{"compound": "Ti3Se4", "space_group": "#12", "method": "PET-OMat-S (machine-learned potential)", "atomic volume [Å^3/atom]": 20}
{"compound": "Pd5Au", "space_group": "P4/mmm", "method": "vdW-DF-cx", "atomic volume [Å^3/atom]": 15}
{"compound": "GeRuSi", "space_group": "#62", "method": "PET-OMat-S (machine-learned potential)", "atomic volume [Å^3/atom]": 15}
{"compound": "Zr5S8", "space_group": "#166", "method": "vdW-DF3-opt2", "atomic volume [Å^3/atom]": 21}
{"compound": "TiCo2IrSi5", "space_group": "P3m1", "system": "-1% biaxial strain in the (0001) plane", "method": "MS-PBEl", "atomic volume [Å^3/atom]": 14}
{"compound": "MgScNO", "space_group": "#57", "system": "pressure: 4.5 GPa", "method": "DFT-PBEsol", "atomic volume [Å^3/atom]": 12}
{"compound": "Ba2TiSnS6", "space_group": "P4mm", "system": "-0.8% biaxial strain in the (001) plane", "method": "DFT-PBEsol", "atomic volume [Å^3/atom]": 25}
{"compound": "InGa6P7", "space_group": "#119", "system": "-1% isotropic strain within the (110) plane", "method": "DFT-r2SCAN", "atomic volume [Å^3/atom]": 21}
{"compound": "Sc2In2As3F3", "space_group": "#5", "method": "DFT-PBEsol", "atomic volume [Å^3/atom]": 22}
{"compound": "GeMg4O5", "space_group": "I4/mmm", "system": "at 5 GPa", "method": "DFT-r2SCAN", "atomic volume [Å^3/atom]": 10}
{"compound": "Ni6Al5Pb", "space_group": "Cmmm", "method": "DFT-r2SCAN", "atomic volume [Å^3/atom]": 13}
{"compound": "SrSi2-type barium disilicide", "system": "+1.2% isotropic strain within the (001) plane", "method": "SG4", "atomic volume [Å^3/atom]": 25, "experiment": "unstrained BaSi2 (P-3m1): volume = 25.20 Å³/atom (diffraction)"}
{"compound": "lithium trisilicate (Li2Si3O7)", "space_group": "#57", "system": "-0.8% strain applied along the [100] axis", "method": "r2SCAN+rVV10", "atomic volume [Å^3/atom]": 12, "experiment": "unstrained Li2Si3O7 (Pbcm): volume = 11.95 Å³/atom (298 K, diffraction)"}
{"compound": "V4CrMn", "space_group": "P4/mmm", "system": "+1.2% biaxial strain in the (100) plane", "method": "PET-OMat-S (machine-learned potential)", "atomic volume [Å^3/atom]": 13}
{"compound": "Sc6In2CN", "space_group": "P4/mmm", "method": "MACE-MPA-0 (machine-learned potential)", "atomic volume [Å^3/atom]": 18}
{"compound": "Ba6SiGeO2", "space_group": "#121", "system": "+3% strain applied along the [110] axis", "method": "DFT-r2SCAN", "atomic volume [Å^3/atom]": 31}
{"compound": "Fe4As3PSe4", "space_group": "#1", "system": "P1 atomic arrangement with 40% mixed pairs", "method": "DFT-HSE06", "atomic volume [Å^3/atom]": 15}
{"compound": "Nb6Co7 μ phase", "system": "pressure: 5 GPa", "method": "PET-OMat-S (machine-learned potential)", "atomic volume [Å^3/atom]": 13}
{"compound": "RuCo4Al5", "space_group": "Cmmm", "system": "-1.6% biaxial strain in the (001) plane", "method": "DFT-r2SCAN", "atomic volume [Å^3/atom]": 11}
{"compound": "C3H5N3O4", "space_group": "#9", "system": "pressure: 3 GPa", "method": "rVV10", "atomic volume [Å^3/atom]": 8, "experiment": "C3H5N3O4 (Cc) at ambient pressure: volume = 9.47 Å³/atom (173 K, diffraction)"}
{"compound": "Ga3AlP2As2", "space_group": "#42", "system": "+0.5% isotropic strain within the (100) plane", "method": "DFT-HSE06", "atomic volume [Å^3/atom]": 22}
{"compound": "Ca4Sb2S", "space_group": "#139", "method": "PET-MAD-S 1.6 (machine-learned potential)", "atomic volume [Å^3/atom]": 31}
{"compound": "NaGeBiTe3", "space_group": "P3m1", "system": "-1% uniaxial strain along [0001]", "method": "PET-OMat-S (machine-learned potential)", "atomic volume [Å^3/atom]": 32}
{"compound": "Hf3IrHg2Al3", "space_group": "#189", "system": "pressure: 12 GPa", "method": "PET-OMat-S (machine-learned potential)", "atomic volume [Å^3/atom]": 17}